Simulation summary

r²SCAN run on tetragonal Sr2ZrRuO6 (I4/m) finished: cell parameter a = 5.667 Å, unit cell dimension c = 8.123 Å, calculated density = 5.901 g/cm³, average nearest-neighbor distance ⟨d_NN⟩ = 2.125 Å, minimum first-shell distance around O = 1.983 Å, longest O bond length in the first coordination shell = 2.074 Å
PBE+D3(BJ) run on hexagonal AlB3N4 (P-6m2), at 2 GPa finished: cell parameter a = 2.699 Å, unit cell dimension c = 12.36 Å, calculated density = 2.458 g/cm³, average nearest-neighbor distance ⟨d_NN⟩ = 1.558 Å, minimum first-shell distance around N = 1.558 Å, longest N bond length in the first coordination shell = 1.558 Å
PBE+U run on orthorhombic Gd3AlS4Se2 (Cmc21) finished: cell parameter a = 10.96 Å, unit-cell edge length b = 13.73 Å, unit cell dimension c = 6.604 Å
GGA-PBEsol run on monoclinic CuInW2O8 (C2/c), +1.2% biaxial strain in the (100) plane finished: cell parameter a = 9.428 Å, unit-cell edge length b = 11.77 Å, unit cell dimension c = 5.039 Å, calculated density = 8.008 g/cm³, average nearest-neighbor distance ⟨d_NN⟩ = 1.903 Å, minimum first-shell distance around In = 2.136 Å; vs experiment: CuInW2O8 (C2/c): a = 9.658, b = 11.65, c = 4.986 Å (X-ray diffraction, on the paper's own axes)
r²SCAN run on tetragonal InCuO (P4322), at 1.5 GPa finished: cell parameter a = 4.757 Å, unit cell dimension c = 9.358 Å, calculated density = 6.097 g/cm³, average nearest-neighbor distance ⟨d_NN⟩ = 1.988 Å, minimum first-shell distance around Cu = 1.818 Å, longest Cu bond length in the first coordination shell = 1.818 Å
GGA-PBEsol run on tetragonal TaNiAl2 (I4/mmm) finished: cell parameter a = 3.850 Å, unit cell dimension c = 7.809 Å, calculated density = 8.424 g/cm³, average nearest-neighbor distance ⟨d_NN⟩ = 2.722 Å
GGA-PBE run on trigonal ordered Sn0.25Si0.25Ge0.5 (P3m1) finished: cell parameter a = 4.177 Å, unit cell dimension c = 13.72 Å, calculated density = 4.680 g/cm³, average nearest-neighbor distance ⟨d_NN⟩ = 2.510 Å, minimum first-shell distance around Ge = 2.419 Å, longest Ge bond length in the first coordination shell = 2.683 Å
r²SCAN run on monoclinic YSc2InN4 (P2/m), +1.2% biaxial strain in the (001) plane finished: cell parameter a = 5.733 Å, unit-cell edge length b = 3.336 Å, unit cell dimension c = 5.705 Å, calculated density = 5.667 g/cm³, average nearest-neighbor distance ⟨d_NN⟩ = 2.306 Å, minimum first-shell distance around Y = 2.384 Å
GGA-PBEsol run on trigonal In2AlP3 (P3m1) finished: cell parameter a = 4.058 Å, unit cell dimension c = 9.950 Å, calculated density = 4.090 g/cm³, average nearest-neighbor distance ⟨d_NN⟩ = 2.449 Å
GGA-PBE run on tetragonal HgPtAs (P4/nmm), at 1.5 GPa finished: cell parameter a = 3.891 Å, unit cell dimension c = 7.595 Å, calculated density = 13.59 g/cm³, average nearest-neighbor distance ⟨d_NN⟩ = 2.552 Å
r²SCAN run on orthorhombic NbTa5IrPt (Pmm2), +1% biaxial strain in the (100) plane finished: cell parameter a = 5.138 Å, unit-cell edge length b = 5.217 Å, unit cell dimension c = 5.188 Å, calculated density = 16.54 g/cm³, average nearest-neighbor distance ⟨d_NN⟩ = 2.653 Å, minimum first-shell distance around Ta = 2.563 Å
PBE+D3(BJ) run on hexagonal SnMoS4 (P-6m2), at 1.5 GPa finished: cell parameter a = 3.350 Å, unit cell dimension c = 11.61 Å, calculated density = 5.043 g/cm³, average nearest-neighbor distance ⟨d_NN⟩ = 2.493 Å, mean distance between the tin site and the 6 closest atoms = 2.539 Å
PBE+D3(BJ) run on monoclinic ZrI4 (C2/c), -1.5% biaxial strain in the (001) plane finished: cell parameter a = 13.29 Å, unit-cell edge length b = 8.138 Å, unit cell dimension c = 7.092 Å, calculated density = 5.186 g/cm³, average nearest-neighbor distance ⟨d_NN⟩ = 2.779 Å, minimum first-shell distance around Zr = 2.710 Å; vs experiment: unstrained ZrI4 (phase not stated): density 4.85 g/cm³ (cubic)
r²SCAN run on ZrSe2 (P21/c) finished: cell parameter a = 6.453 Å, unit-cell edge length b = 6.720 Å, unit cell dimension c = 6.682 Å, calculated density = 5.788 g/cm³, average nearest-neighbor distance ⟨d_NN⟩ = 2.671 Å, ∠(a, c) of the conventional cell = 99.27 deg; vs experiment: ZrSe2 (hexagonal, P-3m1): density 5.48 g/cm³
GGA-PBE run on CdMnS2 (Cm) finished: cell parameter a = 6.968 Å, unit-cell edge length b = 4.075 Å, unit cell dimension c = 7.039 Å, calculated density = 4.075 g/cm³, average nearest-neighbor distance ⟨d_NN⟩ = 2.437 Å, ∠(a, c) of the conventional cell = 109.3 deg
GGA-PBE run on SiO2 (P6222), +1% uniaxial strain along [0001] finished: cell parameter a = 5.086 Å, unit cell dimension c = 5.644 Å, calculated density = 2.367 g/cm³, average nearest-neighbor distance ⟨d_NN⟩ = 1.624 Å, minimum first-shell distance around O = 1.624 Å, longest O bond length in the first coordination shell = 1.624 Å; vs experiment: unstrained SiO2 (high-quartz, P6422): a = 5.02, c = 5.48 Å (high-temperature form); unstrained SiO2 (β-quartz, P6222): density 2.533 g/cm³